Relaxed structures from a DFT study of Si on P's site in InP (F-43m)

They can include metastable forms and reference structures, such as a clean host or a free molecule. Learned potentials proposed many of the starting structures, and made any amorphous part.

A periodic cell (In27P26Si, charge +1, net moment 2 μB), relaxed in DD-RSH-CAM with forces of up to 0.13 eV/Å left:
54
Lattice="-8.8286 0 8.8286 0 8.8286 8.8286 -8.8286 8.8286 0" pbc="T T T"
In -5.885 5.895 0.01
In -8.812 5.895 2.941
In -2.947 5.895 2.95
In -0.066 2.987 2.992
P -4.415 4.408 4.41
P -7.348 7.356 4.42
P -10.312 10.265 4.434
In -2.941 2.973 5.884
In -11.767 5.885 5.886
In -5.877 5.893 5.88
In -0.01 5.895 5.888
In -8.813 8.823 5.905
In -2.943 8.809 5.883
In -5.874 11.771 5.903
P -7.37 4.415 7.342
P -13.22 10.265 7.34
P -10.297 7.345 7.357
P -4.417 7.349 7.363
P -7.351 10.298 7.363
P -10.29 13.235 7.364
In -5.837 2.986 8.755
In -8.823 5.895 8.831
In -2.937 5.895 8.815
In -11.749 8.824 8.839
In -5.887 8.833 8.831
In -8.818 11.77 8.835
In -2.963 11.775 8.822
P -10.311 4.413 10.284
P -13.235 7.358 10.304
P -7.354 7.353 10.3
Si -16.172 10.273 10.313
P -10.291 10.298 10.302
P -4.418 10.297 10.299
P -13.233 13.232 10.314
P -7.352 13.242 10.3
P -10.294 16.189 10.306
In -5.889 5.893 11.766
In -8.823 8.832 11.767
In -2.963 8.827 11.765
In -14.66 8.851 11.827
In -11.749 11.77 11.78
In -5.889 11.772 11.765
P -10.292 7.35 13.237
P -7.356 10.297 13.235
P -10.293 13.256 13.236
P -13.24 16.169 13.242
P -13.206 10.31 13.276
P -16.17 13.234 13.252
In -5.889 8.826 14.69
In -8.831 11.775 14.69
P -10.335 10.318 16.147
P -13.246 13.256 16.189
P -16.178 16.187 16.185
In -8.888 8.858 17.586

A periodic cell (In27P26Si, charge +1), relaxed in DD-RSH-CAM:
54
Lattice="-8.8286 0 8.8286 0 8.8286 8.8286 -8.8286 8.8286 0" pbc="T T T"
In -8.827 5.893 2.942
In -2.95 5.893 2.953
In -5.876 8.829 2.958
P -4.413 4.385 4.412
P -7.347 7.332 4.425
P -10.263 10.283 4.382
In -2.941 2.95 5.884
In -11.768 5.89 5.885
In -5.87 5.893 5.877
In -0.013 5.892 5.891
In -8.803 8.83 5.886
P -7.377 4.43 7.333
P -10.308 7.374 7.347
P -4.409 7.343 7.355
P -13.273 10.282 7.389
P -7.347 10.295 7.36
P -10.296 13.211 7.359
In -5.887 3.066 8.824
In -14.711 5.893 8.828
In -8.836 5.914 8.818
In -2.932 5.893 8.814
In -5.881 8.826 8.826
In -8.816 11.766 8.838
In -11.77 8.83 8.852
P -10.317 4.428 10.279
P -13.233 7.336 10.308
P -7.354 7.351 10.3
Si -16.184 10.247 10.3
P -10.294 10.295 10.307
P -4.413 10.296 10.292
P -7.354 13.243 10.3
P -13.22 13.256 10.322
P -10.306 16.162 10.29
In -2.938 8.832 11.746
In -8.82 3.066 11.773
In -5.872 5.917 11.781
In -8.829 8.826 11.773
In -11.767 11.762 11.785
In -5.893 11.767 11.76
P -10.301 7.343 13.244
P -7.362 10.296 13.24
P -10.3 13.242 13.243
P -13.229 10.283 13.255
P -16.158 13.26 13.267
P -13.227 16.204 13.253
In -11.77 8.835 14.712
In -5.906 8.83 14.712
In -14.697 11.764 14.719
In -8.842 11.764 14.708
P -10.309 10.281 16.172
P -13.236 13.242 16.185
P -16.19 16.157 16.172
In -8.832 8.83 17.638
In -11.77 11.763 17.642
